PET-OMAD-S (machine-learned potential) predicts that Ga2Al5As5Sb2 (R3m) has a bulk elastic modulus of 60 GPa.

revPBE gives rock-salt ZrN (Fm-3m) a bulk elastic modulus of 242 GPa. Experimentally, it has a bulk modulus of 248 GPa.

PET-OMAD-S (machine-learned potential) gives trigonal AuCuSn2 (P-3m1) a bulk elastic modulus of 85 GPa.

MACE-MPA-0 (machine-learned potential) gives HfZrGe2O8 (P-4m2) a bulk elastic modulus of 167 GPa.

PET-OMat-S (machine-learned potential) predicts that hexagonal CoAl2Cu (P-6m2) has a bulk elastic modulus of 125 GPa.

PET-MAD-S 1.6 (machine-learned potential) gives Zn3PAs (Cmme) a bulk elastic modulus of 73 GPa.

PBE predicts that wurtzite HgTe has a bulk elastic modulus of 34 GPa. Experiment gives HgTe (phase not stated) a bulk modulus of 47.6 GPa (4 K, adiabatic).

EAM (force field) predicts that orthorhombic Co3NiTi2 (Amm2) has a bulk elastic modulus of 142 GPa.

PBEsol gives tetragonal NaAu2N (P4/mmm) a bulk elastic modulus of 68 GPa.

PBE predicts that SnSiO4 (F-43m) has a bulk elastic modulus of 96 GPa.

GFN1-xTB (tight binding) predicts that monoclinic Al8P7As (Cm) has a bulk elastic modulus of 69 GPa.

PBEsol gives ScInN2 (P3m1) a bulk elastic modulus of 139 GPa.

PBEsol gives B2 CoAl a bulk elastic modulus of 194 GPa. Measurements on it find a bulk modulus of 162 GPa.

LDA predicts that Zn3SeTe2 (I-4m2) has a bulk elastic modulus of 60 GPa.

GFN1-xTB (tight binding) predicts that rhombohedral CSi3 (R3m) has a bulk elastic modulus of 113 GPa.

MACE-MPA-0+D3(BJ) (machine-learned potential) predicts that monoclinic Ga2Al3Sb2As3 (Cm) has a bulk elastic modulus of 68 GPa.

SevenNet-l3i5 (machine-learned potential) predicts that Fe4Co3 (R3) has a bulk elastic modulus of 260 GPa.

MACE-MPA-0 (machine-learned potential) predicts that cubic perovskite BaRuO3 (Pm-3m) (at 4 GPa) has a bulk elastic modulus of 181 GPa.

PET-OMAD-S (machine-learned potential) predicts that trigonal InGaAs2 (P3m1) (constrained to the InGaSb2 lattice) has a bulk elastic modulus of 19 GPa.

PBEsol predicts that trigonal Au2BiGaO4 (P-3m1) has a bulk elastic modulus of 118 GPa.

PET-OMAD-S (machine-learned potential) gives Au2In3Sb (R3m) a bulk elastic modulus of 71 GPa.

PET-OMat-S (machine-learned potential) predicts that Hf4Al2CN (P-3m1) has a bulk elastic modulus of 142 GPa.

PBE predicts that cubic KRbCd2F6 (Fm-3m) has a bulk elastic modulus of 54 GPa.

PET-MAD-S 1.6 (machine-learned potential) gives trigonal SnTa4C3Ge2 (P3m1) (remark: doubtful: it relaxed to a cell whose proportions differ from the given one's by over 8%) a bulk elastic modulus of 138 GPa.